In the lab, unstrained CdP2 (P43212) shows a band gap of 2.02 eV (single crystal, 293 K). Calculations on CdP2 in Pna21 (-1.5% uniaxial strain along [010]) with GW (G0W0 from PBE) yield a calculated minimum direct band gap of 2.384 eV. With HSE06, we obtain for BiNa2Cs in Fm-3m, cubic (lattice fixed to that of CsNa2Sb) a calculated minimum direct band gap of 0.703 eV. With TASK, we obtain for Sn2CdMgP2As2 in P1, triclinic (+3% strain along [100], no Poisson relaxation) a calculated minimum direct band gap of 1.354 eV. With HSE12s, we obtain for GaBP2 in P3m1 (-1.5% biaxial strain in the (0001) plane) a calculated minimum direct band gap of 1.298 eV. Calculations on Cs4AuCuAs2 in C2/m (at 8 GPa) with HSE06 yield a calculated minimum direct band gap of 1.395 eV. With HSE06, we obtain for HgCd3S3Se in R3m, rhombohedral a calculated minimum direct band gap of 1.479 eV. With PBE0, we obtain for GaAlIn2S4 in P1, triclinic a calculated minimum direct band gap of 2.385 eV. With HSE06, we obtain for ZnHfO3 in R-3 a calculated minimum direct band gap of 6.007 eV. Calculations on SnY2Se4 in C2/m, monoclinic with DD-RSH-CAM yield a calculated minimum direct band gap of 2.069 eV. With SCAN0, we obtain for La2CdSiO6 in R-3, rhombohedral (lattice fixed to that of MgLa2SiO6) a calculated minimum direct band gap of 7.344 eV. With PBEsol, we obtain for alpha-lithium iodate (+1.6% (0001) biaxial strain) a calculated minimum direct band gap of 3.588 eV. Calculations on SnScIO6 in P312, trigonal with HSE06 yield a calculated minimum direct band gap of 2.246 eV. With GW (G0W0 from r2SCAN), we obtain for CdLiNaO2 in C2/m, monoclinic (+2.25% (001) biaxial strain) a calculated minimum direct band gap of 2.567 eV. Calculations on Zn2CdSe3 in Imm2, orthorhombic (P = 1 GPa) with vdW-DF-C09 yield a calculated minimum direct band gap of 1.051 eV. With PBE0, we obtain for SnPbS2 in P63mc, hexagonal a calculated minimum direct band gap of 2.591 eV. As measured, C (Fd-3m) has a smallest direct gap of 7.02 eV (diamond, single crystal, 295 K, type IIb, optical). With M06-HF, we obtain for C in Fd-3m a calculated minimum direct band gap of 12.06 eV. With GLLB-SC, we obtain for HfNH in F-43m, cubic a calculated minimum direct band gap of 4.043 eV. Calculations on magnesium thiogallate in Cmcm, orthorhombic with r2SCAN0 yield a calculated minimum direct band gap of 2.126 eV. With HSE06, we obtain for Al2InPAs2 in I-4m2, tetragonal (P = 3 GPa) a calculated minimum direct band gap of 2.109 eV. Calculations on ZnCd4S2Se3 in R3m (+2% biaxial strain in the (0001) plane) with HSE06 yield a calculated minimum direct band gap of 1.551 eV, a total energy per atom referenced to zero strain of 5.978 meV atom⁻¹ and a mean in-plane stress σ∥ (positive = tensile) of 1.783 GPa. When ZrBaN2 (P4/nmm) at ambient pressure is measured, the smallest direct gap is 1.99 eV (298 K, diffuse reflectance). Calculations on ZrBaN2 in P4/nmm, tetragonal (P = 16 GPa) with DD-PBE0 yield a calculated minimum direct band gap of 1.817 eV. Calculations on Cs2LiAlCl6 in Fm-3m (+0.75% biaxial strain in the (111) plane) with DD-r2SCANH yield a calculated minimum direct band gap of 7.307 eV. Calculations on Pb2HfSnO6 in R3 with LAK yield a calculated minimum direct band gap of 3.840 eV. With TASK, we obtain for lanthanum yttrium oxide in P3m1, trigonal a calculated minimum direct band gap of 5.863 eV. Calculations on RaAs2O6 in P-31m, trigonal with revPBE0 yield a calculated minimum direct band gap of 6.294 eV. With HSE06, we obtain for lithium metaaluminate in P3m1, trigonal a calculated minimum direct band gap of 7.584 eV. With DD-RSH-CAM, we obtain for NiCaF6 in R-3, rhombohedral a calculated minimum direct band gap of 8.265 eV. With M08-HX, we obtain for In2CaTe4 in I4/m, tetragonal a calculated minimum direct band gap of 4.004 eV. Calculations on sodium metaborate in Cmc21, orthorhombic (under uniaxial strain of -1.5% in the [010] direction) with PBEsol yield a calculated minimum direct band gap of 4.193 eV. Calculations on Ca4PCl5 in C2/m, monoclinic with DD-PBE0 yield a calculated minimum direct band gap of 3.926 eV. With HSE06, we obtain for Na2SICl3Br2 in Fmm2, orthorhombic a calculated minimum direct band gap of 2.282 eV. Calculations on lead(IV) sulfide in I4/mcm, tetragonal (under uniaxial strain of +1.2% in the [100] direction) with HSE06 yield a calculated minimum direct band gap of 1.393 eV, a total energy per atom referenced to zero strain of 0.398 meV atom⁻¹ and a uniaxial stress σ (positive in tension) of 0.448 GPa.